Compound  Symmetry  System  Method  Remark  Result  experiment
AlN  F-43m  -  DFT-PBEsol  -  calculated smallest valence-to-conduction band gap at the same k-point 3.930 eV  AlN (F-43m): smallest direct gap = 5.93 eV (film, spectroscopic ellipsometry)
orthorhombic NiNaKF4  No. 42  +1% biaxial strain in the (110) plane  DFT (r2SCAN)  -  magnetic moment per atom 0.0 μB/atom  -
Mo3CB2  Amm2  -  optB88-vdW  -  DOS within ~0.4 eV of EF 0.483 states/eV per atom  -
rhombohedral ZrSiS4  No. 166  -  PET-OMat-S (machine-learned potential)  -  frequency of the lowest Γ-point optical mode (negative values denote imaginary frequencies) -207.8 cm^-1  -
rhombohedral InFe2O4  No. 166  +1.5% biaxial strain in the (0001) plane  PET-OMat-S (machine-learned potential)  -  mean atomic volume 13 Å³/atom  -
InGaAl2N4  Pm  +2.4% biaxial strain in the (010) plane  DFT-PBEsol  -  calculated smallest valence-to-conduction band gap at the same k-point 1.267 eV  -
SnSSe  -  sheet, +2.25% uniaxial strain in its plane, at right angles to a shortest lattice vector  MS2  -  valence band maximum below the vacuum level 6.4 eV  -
B20 AlPt  No. 198  at 6 GPa  DFT (r2SCAN)  doubtful  DOS within ~0.2 eV of EF 0.146 states/eV per atom  -
matlockite-type BaFCl  -  -  DFT-PBE  -  mean atomic volume 24 Å³/atom  volume = 23.25 Å³/atom (diffraction)
tetragonal NiZr2  No. 140  -  PET-OMAD-S (machine-learned potential)  -  frequency of the lowest Γ-point optical mode (negative values denote imaginary frequencies) 98.65 cm^-1  -
HfZr3Se8  C222  -  mBJ  -  calculated bandgap 0.4 eV  -
TaWTe4  -  sheet  r²SCAN+rVV10  -  calculated bandgap 0.0 eV  -